Relaxed structures from a DFT study of interstitial Ni in WO3 (P21/c)

They can include metastable forms and reference structures, such as a clean host or a free molecule. Learned potentials proposed many of the starting structures, and made any amorphous part.

A periodic cell (NiO48W16, charge +2, atomic moments summing to 2 μB), relaxed in r2SCAN with forces of up to 0.21 eV/Å left:
65
Lattice="0 -10.3897 0 10.5708 0 0.0118 5.0934 -5.1948 7.7434" pbc="T T T"
O 1.326 -8.556 0.01
O 9.342 -6.902 0.016
O 4.057 -6.837 0.037
O 3.975 -1.717 0.085
O 9.286 -1.596 0.07
Ni 0.778 -6.465 0.397
O 2.348 -5.507 1.528
O 2.429 -10.626 1.642
O 10.371 -5.037 1.603
O 7.678 -10.54 1.735
O 4.997 -10.198 1.679
O 10.344 -10.181 1.691
W 1.303 -9.225 1.707
W 6.411 -9.059 1.689
O 7.766 -5.396 1.661
O 5.051 -4.982 1.706
W 6.565 -3.997 1.661
W 1.186 -3.78 1.717
O 10.806 -7.5 2.133
W 3.988 -11.81 2.214
W 9.053 -11.653 2.196
O 2.837 -8.033 2.211
O 8.071 -8.013 2.234
O 5.465 -7.555 2.184
W 3.81 -6.505 2.185
O 2.835 -2.849 2.234
O 8.083 -2.787 2.193
O 5.512 -2.389 2.203
O 10.735 -2.376 2.201
W 9.155 -6.592 2.262
O 11.813 -9.381 3.799
O 6.587 -4.255 3.829
O 11.8 -4.311 3.822
O 3.914 -11.364 3.928
O 9.161 -11.323 3.911
O 6.427 -9.498 3.868
O 3.836 -6.119 3.892
O 9.128 -6.177 3.954
O 4.992 -13.179 5.496
O 10.268 -13.212 5.515
W 11.757 -8.988 5.531
W 6.495 -3.805 5.521
O 7.682 -12.821 5.562
O 12.881 -12.832 5.612
W 6.349 -9.164 5.585
O 4.931 -8.03 5.584
O 10.233 -8.019 5.572
O 7.595 -7.676 5.588
O 12.915 -7.592 5.572
W 11.608 -4.036 5.553
W 14.237 -11.744 6
O 10.729 -10.612 6.022
O 13.321 -10.195 6.049
O 10.607 -5.477 6.024
W 9.188 -11.597 6.076
O 8.025 -10.211 6.09
W 8.959 -6.554 6.114
W 14.436 -6.397 6.102
O 5.374 -5.378 6.059
O 13.259 -5.003 6.088
O 7.952 -5.054 6.159
O 5.496 -10.699 6.265
O 11.64 -13.979 7.709
O 11.713 -8.792 7.699
O 6.431 -8.683 7.741

A periodic cell (NiO48W16, charge +4), relaxed in r2SCAN with forces of up to 0.24 eV/Å left:
65
Lattice="0 -10.3897 0 10.5708 0 0.0118 5.0934 -5.1948 7.7434" pbc="T T T"
O 4.101 -6.851 0.022
O 1.461 -3.404 0.004
O 9.286 -1.601 0.05
O 1.258 -8.264 0.096
O 9.449 -6.939 0.055
O 3.963 -1.669 0.096
Ni 0.616 -6.461 0.53
O 2.196 -5.587 1.405
O 10.356 -5.051 1.437
O 2.389 -10.565 1.577
O 10.317 -10.157 1.643
O 7.692 -5.342 1.605
O 4.956 -4.921 1.649
W 6.449 -3.926 1.621
O 7.679 -10.522 1.724
O 4.976 -10.14 1.697
W 1.252 -9.189 1.739
W 6.503 -9.103 1.694
W 1.331 -3.782 1.691
O 10.803 -7.348 2.129
W 3.981 -11.683 2.211
W 9.104 -11.727 2.169
O 2.834 -8.031 2.228
O 5.471 -7.534 2.217
W 3.886 -6.588 2.178
O 8.001 -2.75 2.17
O 10.668 -2.502 2.159
O 5.449 -2.328 2.227
O 8.054 -7.957 2.297
W 9.029 -6.465 2.265
O 2.823 -2.796 2.258
O 11.745 -9.324 3.737
O 6.554 -4.256 3.78
O 11.841 -4.317 3.811
O 3.882 -11.27 3.943
O 9.213 -11.345 3.862
O 6.426 -9.533 3.926
O 3.842 -6.119 3.864
O 9.065 -6.024 3.938
O 5.01 -13.106 5.4
O 10.347 -13.174 5.517
O 7.721 -12.843 5.511
W 11.704 -8.915 5.503
O 10.219 -7.938 5.518
O 7.627 -7.649 5.532
O 12.92 -7.601 5.532
W 11.734 -4.058 5.545
W 6.47 -3.753 5.453
W 6.527 -9.161 5.623
O 4.977 -8.03 5.649
O 12.96 -12.817 5.699
W 14.286 -11.648 5.97
O 10.705 -10.556 6.011
O 8.018 -10.251 6.049
O 10.563 -5.406 6.031
W 9.276 -11.679 6.058
O 13.296 -10.179 6.079
W 14.534 -6.478 6.078
W 8.963 -6.435 6.143
O 5.343 -5.308 6.067
O 13.228 -5.053 6.052
O 7.877 -5.019 6.234
O 5.493 -10.717 6.465
O 11.675 -13.961 7.739
O 11.638 -8.72 7.668

A periodic cell (NiO48W16, charge +4, atomic moments summing to 1.8 μB), relaxed in r2SCAN with forces of up to 0.17 eV/Å left:
65
Lattice="0 -10.3897 0 10.5708 0 0.0118 5.0934 -5.1948 7.7434" pbc="T T T"
O 4.054 -6.86 0.03
O 1.286 -8.337 0.062
O 3.942 -1.719 0.075
O 9.242 -1.6 0.058
Ni 0.65 -6.518 0.473
O 10.401 -5.104 1.424
O 2.435 -10.563 1.576
O 5.012 -10.172 1.63
O 10.355 -10.192 1.64
O 2.357 -5.483 1.554
O 7.747 -5.327 1.648
W 6.491 -3.932 1.622
O 7.71 -10.501 1.746
W 1.276 -9.21 1.73
W 6.475 -9.065 1.658
O 5.029 -4.958 1.65
W 1.318 -3.787 1.678
O 10.803 -7.404 2.078
O 10.668 -2.504 2.135
W 3.99 -11.704 2.216
W 9.08 -11.702 2.191
O 5.481 -7.546 2.172
W 3.858 -6.549 2.207
O 8.008 -2.75 2.219
O 5.463 -2.355 2.205
O 2.83 -8.012 2.255
O 8.057 -7.96 2.314
W 9.062 -6.489 2.268
O 2.801 -2.772 2.272
O 11.745 -9.345 3.749
O 11.757 -4.367 3.798
O 6.522 -4.273 3.809
O 3.923 -11.276 3.924
O 9.23 -11.343 3.888
O 6.383 -9.519 3.895
O 3.903 -6.131 3.907
O 9.14 -6.054 3.946
O 10.304 -13.214 5.528
O 5.032 -13.065 5.463
O 7.737 -12.889 5.502
O 12.892 -12.871 5.507
W 11.732 -8.947 5.506
O 10.229 -7.968 5.542
O 7.64 -7.676 5.462
O 12.93 -7.62 5.518
W 11.678 -4.062 5.517
W 6.482 -3.789 5.479
W 6.501 -9.091 5.576
O 4.957 -8.054 5.676
W 14.191 -11.76 5.988
O 10.669 -10.563 6.036
O 7.933 -10.322 6.032
O 13.274 -10.218 6.034
O 13.215 -5.064 6.039
W 9.245 -11.681 6.07
W 9.002 -6.472 6.133
W 14.487 -6.445 6.096
O 10.571 -5.44 6.092
O 5.328 -5.31 6.104
O 7.872 -5.072 6.189
O 5.526 -10.76 6.504
O 11.71 -13.946 7.701
O 14.327 -12.148 7.741
O 11.691 -8.736 7.664
O 6.563 -8.649 7.717

A periodic cell (NiO48W16), relaxed in r2SCAN with forces of up to 0.23 eV/Å left:
65
Lattice="0 -10.3897 0 10.5708 0 0.0118 5.0934 -5.1948 7.7434" pbc="T T T"
O 3.75 -6.873 0.02
O 9.251 -6.782 0.038
O 9.227 -1.661 0.06
O 3.984 -1.605 0.059
Ni 1.805 -6.968 0.657
O 2.361 -5.444 1.638
O 2.418 -10.599 1.698
O 7.695 -10.62 1.662
O 5.06 -10.188 1.724
O 10.312 -10.185 1.684
W 6.623 -9.123 1.668
O 7.65 -5.443 1.72
O 4.994 -5.011 1.665
O 10.301 -4.966 1.722
W 6.552 -3.985 1.673
W 1.271 -3.88 1.668
W 1.271 -9.218 1.754
O 10.803 -7.512 2.069
W 9.168 -11.764 2.204
W 4 -11.74 2.203
O 8.115 -8.026 2.157
O 5.499 -7.556 2.172
W 9.238 -6.49 2.203
O 2.807 -2.798 2.164
O 8.058 -2.839 2.222
O 5.467 -2.429 2.215
O 10.716 -2.381 2.163
W 3.986 -6.564 2.274
O 2.851 -8.024 2.371
O 6.513 -9.4 3.821
O 11.71 -9.429 3.833
O 6.452 -4.29 3.841
O 11.79 -4.212 3.831
O 3.892 -11.358 3.918
O 9.164 -11.354 3.921
O 9.202 -6.181 3.935
O 3.936 -6.097 3.966
O 7.569 -12.807 5.482
W 6.453 -8.986 5.526
O 12.86 -7.612 5.54
W 6.43 -3.829 5.535
W 11.739 -3.808 5.542
O 4.893 -13.218 5.572
O 10.183 -13.213 5.586
O 12.875 -12.794 5.551
W 11.713 -9.005 5.567
O 4.894 -8.006 5.554
O 10.172 -8.03 5.608
O 7.584 -7.577 5.554
W 9.096 -11.619 6.032
O 7.932 -10.203 6.023
O 13.217 -10.219 6.028
W 14.41 -11.599 6.067
O 5.353 -10.589 6.057
O 10.601 -10.607 6.104
W 9.127 -6.399 6.087
W 14.412 -6.417 6.103
O 5.342 -5.394 6.142
O 10.637 -5.402 6.067
O 7.946 -5.011 6.062
O 13.22 -5.034 6.064
O 11.706 -13.958 7.691
O 6.453 -13.882 7.714
O 11.708 -8.786 7.7
O 6.41 -8.743 7.686

A periodic cell (NiO48W16, atomic moments summing to 2 μB), relaxed in r2SCAN with forces of up to 0.30 eV/Å left:
65
Lattice="0 -10.3897 0 10.5708 0 0.0118 5.0934 -5.1948 7.7434" pbc="T T T"
O 4.045 -6.866 0.029
O 9.314 -6.918 0.016
O 3.952 -1.704 0.069
O 9.286 -1.622 0.057
Ni 0.746 -6.448 0.401
O 2.327 -5.496 1.498
O 2.413 -10.584 1.601
O 7.713 -5.379 1.639
O 10.354 -5.047 1.566
O 7.719 -10.528 1.698
O 5.037 -10.216 1.667
O 10.364 -10.189 1.695
W 1.318 -9.127 1.702
W 6.525 -9.092 1.68
O 5.027 -4.995 1.705
W 6.564 -3.889 1.663
W 1.284 -3.819 1.688
O 10.731 -7.518 2.143
W 3.956 -11.696 2.198
W 9.174 -11.663 2.187
O 2.789 -8.003 2.193
O 5.412 -7.6 2.209
W 3.92 -6.483 2.179
O 2.778 -2.807 2.239
O 8.031 -2.759 2.169
O 5.415 -2.415 2.209
O 10.691 -2.439 2.186
O 8.031 -7.96 2.27
W 9.119 -6.494 2.252
O 11.801 -9.406 3.796
O 6.562 -4.266 3.819
O 11.801 -4.323 3.813
O 3.89 -11.291 3.916
O 9.177 -11.327 3.902
O 6.449 -9.526 3.867
O 3.84 -6.117 3.891
O 9.11 -6.072 3.94
O 10.288 -13.18 5.53
O 4.982 -13.145 5.468
O 7.667 -12.817 5.536
W 11.728 -9.007 5.522
O 10.233 -7.972 5.529
O 7.612 -7.642 5.527
W 11.714 -4.022 5.541
W 6.473 -3.83 5.515
O 12.909 -12.831 5.565
W 6.47 -9.167 5.579
O 4.969 -8.006 5.593
O 12.916 -7.613 5.556
W 14.28 -11.714 6.008
O 10.672 -10.569 6.038
O 10.573 -5.409 6.049
W 9.199 -11.689 6.059
O 7.998 -10.225 6.066
O 13.273 -10.209 6.066
W 9.002 -6.502 6.104
W 14.463 -6.492 6.079
O 5.333 -5.338 6.062
O 13.225 -5.045 6.062
O 7.91 -5.032 6.165
O 5.437 -10.659 6.284
O 11.682 -13.942 7.712
O 6.386 -13.687 7.736
O 6.47 -8.652 7.723
O 11.675 -8.739 7.691

A periodic cell (NiO48W16, charge +1, atomic moments summing to 1 μB), relaxed in r2SCAN with forces of up to 0.17 eV/Å left:
65
Lattice="0 -10.3897 0 10.5708 0 0.0118 5.0934 -5.1948 7.7434" pbc="T T T"
O 1.353 -8.702 0.007
O 3.998 -1.694 0.034
O 9.252 -6.828 0.064
O 9.227 -1.669 0.075
Ni 3.466 -9.083 0.493
O 4.951 -10.082 1.529
O 2.453 -10.525 1.583
O 7.67 -10.602 1.714
O 10.287 -10.216 1.682
W 6.624 -9.089 1.655
O 2.461 -5.38 1.663
O 7.676 -5.352 1.688
O 5.021 -4.999 1.654
O 10.347 -5.021 1.696
W 1.292 -3.94 1.66
W 6.496 -3.868 1.654
W 11.667 -9.06 1.768
O 2.829 -8.021 2.122
W 9.177 -11.783 2.216
W 3.885 -11.687 2.207
O 8.048 -7.959 2.209
O 5.451 -7.576 2.157
O 10.682 -7.602 2.239
W 3.959 -6.493 2.231
W 9.124 -6.409 2.214
O 2.749 -2.734 2.219
O 5.422 -2.356 2.16
O 10.686 -2.443 2.186
O 8.019 -2.809 2.253
O 11.797 -9.475 3.819
O 6.481 -9.434 3.828
O 6.469 -4.3 3.844
O 11.822 -4.283 3.817
O 9.175 -11.36 3.934
O 3.895 -11.3 3.913
O 3.895 -6.146 3.938
O 9.12 -6.085 3.935
O 10.236 -13.224 5.499
O 7.607 -12.831 5.468
O 12.93 -12.829 5.507
W 6.455 -9.005 5.529
W 11.793 -9.037 5.538
O 10.231 -8.01 5.541
O 7.607 -7.597 5.539
O 12.91 -7.638 5.524
W 6.48 -3.846 5.533
W 11.768 -3.824 5.508
O 4.942 -13.217 5.591
O 4.923 -8.012 5.565
W 9.135 -11.624 6.02
W 14.441 -11.645 6.099
O 5.332 -10.581 6.079
O 10.608 -10.591 6.101
O 7.935 -10.261 6.083
O 13.208 -10.254 6.07
W 9.178 -6.47 6.083
W 14.438 -6.422 6.121
O 5.37 -5.414 6.129
O 10.644 -5.402 6.088
O 13.241 -5.059 6.072
O 8.014 -4.957 6.229
O 11.764 -13.928 7.682
O 9.063 -12.307 7.694
O 6.422 -8.756 7.692
O 11.698 -8.729 7.685

A periodic cell (NiO48W16, charge +3, atomic moments summing to 1 μB), relaxed in r2SCAN with forces of up to 0.23 eV/Å left:
65
Lattice="0 -10.3897 0 10.5708 0 0.0118 5.0934 -5.1948 7.7434" pbc="T T T"
O 9.231 -6.92 0.022
O 4.067 -6.826 0.034
O 1.277 -8.339 0.053
O 3.937 -1.678 0.076
O 9.256 -1.587 0.063
Ni 0.642 -6.506 0.463
O 10.396 -5.08 1.433
O 2.424 -10.553 1.587
O 10.346 -10.166 1.643
O 2.361 -5.467 1.567
W 6.488 -3.909 1.636
O 5.003 -10.149 1.653
W 1.272 -9.189 1.73
W 6.465 -9.053 1.681
O 7.731 -5.321 1.653
O 5.023 -4.934 1.67
W 1.299 -3.781 1.695
O 7.701 -10.497 1.757
O 10.807 -7.388 2.072
O 10.682 -2.467 2.145
W 3.976 -11.702 2.212
W 9.082 -11.683 2.183
O 2.836 -8.001 2.234
O 5.487 -7.524 2.177
W 3.854 -6.527 2.201
O 8.024 -2.744 2.206
O 5.475 -2.327 2.199
O 8.063 -7.957 2.312
W 9.057 -6.479 2.256
O 2.811 -2.769 2.268
O 11.746 -9.311 3.745
O 11.775 -4.331 3.803
O 6.537 -4.229 3.809
O 3.912 -11.273 3.916
O 9.232 -11.333 3.884
O 6.396 -9.524 3.908
O 3.897 -6.127 3.905
O 9.121 -6.052 3.937
O 4.961 -13.128 5.465
O 7.679 -12.798 5.521
W 11.719 -8.92 5.51
O 10.216 -7.954 5.549
O 7.601 -7.648 5.539
O 12.915 -7.583 5.534
W 11.74 -4.093 5.543
W 6.46 -3.744 5.486
O 10.293 -13.201 5.557
O 12.881 -12.812 5.558
W 6.516 -9.235 5.623
O 4.966 -8.032 5.669
W 14.213 -11.696 6.013
O 10.706 -10.561 6.022
O 8.027 -10.233 6.022
O 13.276 -10.167 6.031
O 10.565 -5.421 6.045
O 13.241 -5.039 6.02
W 9.298 -11.709 6.059
W 8.933 -6.467 6.119
W 14.557 -6.505 6.086
O 5.353 -5.324 6.096
O 7.887 -5.004 6.189
O 5.478 -10.717 6.398
O 11.704 -13.954 7.718
O 11.682 -8.724 7.675
O 6.552 -8.649 7.736

A periodic cell (NiO48W16, charge +3, atomic moments summing to 2.8 μB), relaxed in r2SCAN with forces of up to 0.21 eV/Å left:
65
Lattice="0 -10.3897 0 10.5708 0 0.0118 5.0934 -5.1948 7.7434" pbc="T T T"
O 4.047 -6.837 0.026
O 1.279 -8.377 0.065
O 3.943 -1.676 0.076
O 9.252 -1.593 0.057
Ni 0.691 -6.426 0.319
O 2.356 -5.464 1.522
O 10.4 -5.064 1.51
O 2.431 -10.546 1.614
O 7.758 -5.331 1.636
W 6.53 -3.957 1.632
O 7.697 -10.492 1.742
O 5.012 -10.164 1.656
O 10.344 -10.178 1.656
W 1.267 -9.185 1.734
W 6.451 -9.043 1.671
O 5.033 -4.948 1.67
W 1.263 -3.774 1.69
O 10.762 -7.453 2.147
W 3.985 -11.729 2.219
W 9.069 -11.666 2.191
O 2.815 -7.984 2.249
O 5.46 -7.53 2.168
W 3.836 -6.511 2.198
O 8.026 -2.741 2.208
O 10.686 -2.439 2.156
O 5.471 -2.35 2.203
O 8.044 -7.952 2.296
W 9.124 -6.528 2.279
O 2.806 -2.775 2.261
O 11.764 -9.346 3.783
O 11.792 -4.323 3.811
O 6.544 -4.243 3.817
O 3.919 -11.283 3.931
O 9.207 -11.327 3.897
O 6.418 -9.495 3.889
O 3.882 -6.11 3.904
O 9.124 -6.058 3.954
O 4.962 -13.126 5.466
O 7.668 -12.809 5.533
W 11.714 -8.922 5.523
O 10.196 -7.969 5.549
O 7.601 -7.618 5.508
O 12.9 -7.57 5.538
W 11.748 -4.076 5.545
W 6.455 -3.758 5.491
O 10.277 -13.218 5.55
O 12.855 -12.799 5.553
W 6.56 -9.145 5.588
O 4.949 -8.045 5.658
W 14.197 -11.698 5.986
O 10.692 -10.57 6.036
O 7.998 -10.239 6.021
O 13.244 -5.025 6.03
W 9.289 -11.715 6.055
O 13.281 -10.162 6.052
W 14.542 -6.508 6.084
W 8.982 -6.437 6.125
O 10.588 -5.432 6.063
O 5.352 -5.337 6.091
O 7.898 -5.008 6.191
O 5.5 -10.716 6.397
O 11.691 -13.945 7.705
O 14.374 -12.103 7.74
O 11.687 -8.73 7.676
O 6.514 -8.642 7.724

A periodic cell (NiO48W16, charge +4), relaxed in r2SCAN with forces of up to 0.26 eV/Å left:
65
Lattice="0 -10.3897 0 10.5708 0 0.0118 5.0934 -5.1948 7.7434" pbc="T T T"
O 9.262 -1.724 0.044
O 9.332 -6.736 0.134
O 3.956 -1.669 0.073
O 2.409 -5.387 1.541
O 7.653 -10.624 1.584
O 7.63 -5.459 1.608
O 5.007 -4.949 1.647
W 1.447 -3.885 1.581
O 2.476 -10.563 1.653
O 10.377 -10.289 1.717
O 5.035 -10.15 1.664
W 1.4 -9.138 1.677
W 6.505 -9.1 1.65
O 10.235 -4.783 1.742
W 6.615 -4.004 1.678
O 2.811 -7.946 2.112
W 9.236 -6.614 2.113
W 3.988 -6.502 2.148
W 4.033 -11.736 2.234
W 9.158 -11.574 2.151
O 8.094 -8.005 2.243
O 5.503 -7.564 2.165
O 10.739 -7.566 2.246
O 2.795 -2.783 2.213
O 5.524 -2.334 2.226
O 8.28 -3.009 2.42
O 10.692 -2.481 2.43
Ni 9.858 -3.883 3.318
O 9.204 -5.687 3.749
O 9.029 -11.216 3.843
O 6.552 -9.495 3.756
O 11.804 -9.401 3.813
O 3.895 -6.171 3.847
O 11.598 -4.358 3.806
O 6.409 -4.263 3.828
O 3.887 -11.349 3.93
O 10.064 -13.329 5.128
O 7.685 -7.641 5.397
O 7.545 -12.833 5.518
W 6.623 -9.085 5.457
W 11.69 -8.989 5.515
O 5.001 -8.033 5.517
O 10.217 -7.931 5.504
O 12.91 -7.636 5.538
W 6.367 -3.81 5.522
O 4.843 -13.198 5.581
O 12.84 -12.813 5.574
W 11.858 -3.907 5.64
O 13.186 -5.066 5.89
W 9.169 -11.73 5.971
O 5.338 -10.551 6.045
O 10.611 -10.627 5.96
O 7.949 -10.291 6.045
W 14.428 -11.546 6.101
O 13.209 -10.239 6.078
W 14.516 -6.626 6.064
W 9.092 -6.378 6.139
O 5.255 -5.398 6.088
O 7.843 -5.083 6.088
O 10.56 -5.331 6.173
O 6.482 -8.657 7.646
O 6.36 -13.955 7.725
O 11.67 -13.912 7.658
O 9.182 -12.131 7.671
O 11.731 -8.723 7.734

A periodic cell (NiO48W16, charge +4), relaxed in r2SCAN with forces of up to 0.23 eV/Å left:
65
Lattice="0 -10.3897 0 10.5708 0 0.0118 5.0934 -5.1948 7.7434" pbc="T T T"
O 1.285 -3.637 0.022
Ni 2.639 -2.583 0.01
O 9.269 -6.807 0.079
O 3.936 -6.72 0.06
O 9.227 -1.528 0.07
O 2.425 -10.601 1.726
O 10.296 -10.161 1.738
W 1.264 -9.218 1.674
W 6.438 -9.043 1.694
O 7.665 -5.461 1.733
O 10.206 -4.955 1.745
O 4.989 -4.94 1.717
W 6.55 -4.033 1.673
O 7.615 -10.556 1.751
O 4.966 -10.126 1.751
O 2.338 -5.351 1.78
O 2.806 -2.76 1.846
W 11.633 -3.966 2.035
O 5.474 -7.523 2.108
W 9.2 -6.678 2.074
O 10.735 -2.361 2.132
W 4.026 -11.706 2.233
W 9.048 -11.684 2.193
O 8.108 -8.071 2.171
O 2.795 -7.984 2.182
O 10.768 -7.537 2.151
W 3.809 -6.502 2.201
O 8.071 -2.808 2.177
O 5.484 -2.347 2.15
O 6.506 -9.277 3.808
O 6.509 -4.186 3.841
O 9.132 -11.383 3.919
O 11.803 -9.363 3.855
O 3.859 -6.171 3.921
O 9.142 -6.227 3.894
O 11.803 -4.141 3.88
O 3.871 -11.475 3.953
W 6.348 -9.044 5.527
O 10.177 -13.211 5.617
O 7.576 -12.767 5.582
O 12.838 -12.684 5.598
W 11.888 -9.062 5.58
O 4.889 -8.012 5.606
O 12.872 -7.554 5.596
W 6.557 -3.856 5.561
W 11.742 -14.075 5.695
O 4.897 -13.228 5.658
O 10.207 -7.999 5.652
W 9.305 -6.391 5.737
O 7.567 -7.601 5.917
O 5.404 -10.623 6.009
O 10.645 -10.589 6.035
O 7.944 -10.153 6.042
O 13.324 -10.196 6.019
O 5.383 -5.421 6.046
O 10.734 -5.404 6.032
O 8.032 -5.01 5.98
W 14.5 -11.702 6.077
W 9.108 -11.533 6.089
W 14.392 -6.329 6.104
O 13.277 -4.903 6.051
O 6.439 -14.034 7.702
O 11.67 -13.937 7.694
O 11.722 -8.839 7.705
O 9.082 -6.72 7.742

A periodic cell (NiO48W16, charge +3, atomic moments summing to 1 μB), relaxed in r2SCAN with forces of up to 0.24 eV/Å left:
65
Lattice="0 -10.3897 0 10.5708 0 0.0118 5.0934 -5.1948 7.7434" pbc="T T T"
O 1.424 -3.631 0.03
Ni 0.005 -2.597 0.002
O 3.935 -1.572 0.048
O 3.977 -6.815 0.079
O 9.236 -6.765 0.065
O 7.669 -10.616 1.712
O 5.021 -10.156 1.687
O 10.267 -10.182 1.685
W 1.184 -9.16 1.669
W 6.525 -9.193 1.66
O 2.41 -5.496 1.721
O 4.994 -5.001 1.689
W 6.486 -3.96 1.683
O 2.401 -10.584 1.754
O 7.702 -5.376 1.776
O 10.336 -4.996 1.758
O 10.732 -2.356 1.842
W 1.319 -4.132 1.928
O 10.768 -7.569 2.133
W 3.999 -6.675 2.125
O 5.456 -2.365 2.115
W 3.868 -11.764 2.207
W 9.124 -11.737 2.228
O 8.089 -8.057 2.206
O 2.863 -8.039 2.182
O 5.557 -7.555 2.168
W 9.148 -6.599 2.212
O 2.785 -2.839 2.231
O 8.071 -2.79 2.224
O 6.433 -9.381 3.825
O 11.754 -9.382 3.842
O 6.456 -4.164 3.839
O 3.905 -11.39 3.918
O 9.238 -11.406 3.935
O 3.914 -6.215 3.91
O 9.202 -6.216 3.922
O 11.755 -4.179 3.852
W 6.55 -9.049 5.531
O 7.594 -7.599 5.533
O 12.879 -7.552 5.536
W 6.488 -3.767 5.547
W 11.672 -14.111 5.634
O 4.89 -13.203 5.622
O 10.111 -13.227 5.595
O 7.575 -12.719 5.558
O 12.804 -12.741 5.578
W 11.769 -8.994 5.552
O 10.202 -8.021 5.638
W 14.353 -6.263 5.83
O 4.94 -8.032 5.919
O 8.001 -10.167 6.043
O 13.262 -10.188 6.018
O 5.332 -5.389 6.004
O 7.96 -5.004 5.994
O 13.257 -4.9 6.038
W 9.148 -11.594 6.1
W 14.461 -11.59 6.096
O 5.397 -10.595 6.077
O 10.647 -10.624 6.073
W 9.156 -6.402 6.08
O 10.669 -5.389 6.073
O 6.422 -14.006 7.698
O 11.695 -13.967 7.683
O 11.718 -8.813 7.712
O 14.248 -6.762 7.731

A periodic cell (NiO48W16, charge +2, atomic moments summing to 2 μB), relaxed in r2SCAN with forces of up to 0.29 eV/Å left:
65
Lattice="0 -10.3897 0 10.5708 0 0.0118 5.0934 -5.1948 7.7434" pbc="T T T"
O 3.95 -6.872 0.038
O 6.514 -3.497 0.009
O 9.278 -1.661 0.046
O 9.218 -6.901 0.093
O 3.996 -1.688 0.064
O 5.071 -10.236 1.614
W 6.562 -9.21 1.647
W 1.253 -4.029 1.643
O 2.424 -10.539 1.725
O 7.776 -10.549 1.672
O 10.353 -10.191 1.664
W 1.134 -9.006 1.675
O 2.444 -5.379 1.671
O 7.708 -5.317 1.708
O 5.027 -4.99 1.714
O 10.322 -5.018 1.692
W 6.448 -3.874 1.715
W 3.766 -11.675 2.138
W 9.265 -11.806 2.222
O 2.761 -7.986 2.217
O 5.455 -7.632 2.233
O 10.688 -7.554 2.214
W 3.949 -6.616 2.229
O 2.796 -2.792 2.186
O 8.097 -2.788 2.232
O 10.8 -2.392 2.189
O 8.014 -7.959 2.303
W 9.061 -6.494 2.259
O 5.557 -2.329 2.428
O 11.786 -4.25 3.835
O 3.93 -11.284 3.886
O 9.211 -11.343 3.918
O 6.482 -9.697 3.901
O 11.773 -9.444 3.863
O 3.868 -6.18 3.929
O 6.553 -4.355 3.875
O 9.127 -6.1 3.964
Ni 5.926 -11.748 4.277
O 4.966 -13.157 5.442
O 7.51 -12.707 5.404
O 10.173 -13.241 5.548
O 12.888 -12.812 5.542
O 4.916 -8.027 5.525
O 7.575 -7.598 5.512
W 11.696 -3.819 5.529
W 11.733 -9.066 5.565
W 6.437 -8.991 5.581
O 10.179 -8.023 5.559
O 12.875 -7.65 5.586
W 6.51 -3.951 5.57
O 5.368 -10.689 6.033
W 14.342 -11.678 6.148
W 9.088 -11.609 6.086
O 10.637 -10.623 6.089
O 7.979 -10.191 6.109
O 13.232 -10.24 6.139
W 9.18 -6.487 6.09
W 14.355 -6.426 6.093
O 5.313 -5.372 6.072
O 10.624 -5.418 6.097
O 13.198 -5.052 6.094
O 7.968 -5.005 6.125
O 6.387 -13.888 7.701
O 11.717 -13.938 7.703
O 6.381 -8.806 7.658

A periodic cell (NiO48W16, charge +2, atomic moments summing to 2 μB), relaxed in r2SCAN with forces of up to 0.24 eV/Å left:
65
Lattice="0 -10.3897 0 10.5708 0 0.0118 5.0934 -5.1948 7.7434" pbc="T T T"
O 9.247 -6.852 0.045
O 3.978 -6.808 0.071
O 3.885 -1.674 0.071
O 9.274 -1.619 0.086
O 2.446 -5.315 1.605
O 5.074 -4.971 1.625
O 2.421 -10.549 1.733
O 7.737 -10.522 1.681
O 5.052 -10.177 1.679
O 10.326 -10.17 1.708
W 6.565 -9.174 1.69
W 1.152 -9.029 1.678
O 7.747 -5.294 1.717
O 10.342 -4.961 1.709
W 1.256 -3.958 1.67
W 6.472 -3.832 1.664
W 3.825 -11.647 2.231
O 2.771 -7.929 2.233
O 8.034 -7.94 2.236
O 10.719 -7.539 2.163
W 3.946 -6.559 2.167
W 9.093 -6.472 2.233
O 8.087 -2.741 2.22
O 5.447 -2.34 2.159
W 9.255 -11.767 2.277
O 5.443 -7.56 2.263
O 10.792 -2.344 2.301
O 2.862 -2.862 2.474
O 3.854 -5.847 3.833
O 6.536 -4.207 3.832
O 3.902 -11.244 3.925
O 6.495 -9.434 3.853
O 11.777 -9.389 3.851
O 9.157 -6.13 3.946
O 11.828 -4.304 3.937
O 9.129 -11.302 3.969
Ni 3.296 -3.888 4.291
O 4.795 -13.297 5.415
O 10.111 -13.188 5.543
O 12.87 -12.844 5.481
W 6.39 -8.99 5.543
O 4.865 -7.992 5.496
O 7.55 -7.579 5.549
O 12.898 -7.577 5.541
W 6.554 -3.854 5.547
O 7.533 -12.735 5.585
W 11.816 -9.025 5.561
O 10.201 -7.99 5.613
W 11.557 -3.817 5.663
O 7.948 -5.007 6.043
W 14.44 -11.665 6.09
W 9.07 -11.515 6.112
O 5.338 -10.6 6.095
O 10.596 -10.558 6.081
O 13.206 -10.263 6.055
W 9.117 -6.535 6.104
W 14.431 -6.407 6.137
O 5.364 -5.416 6.06
O 13.288 -4.963 6.051
O 7.914 -10.146 6.152
O 10.591 -5.391 6.161
O 6.362 -13.925 7.695
O 11.672 -13.901 7.707
O 6.37 -8.656 7.729
O 11.72 -8.699 7.691
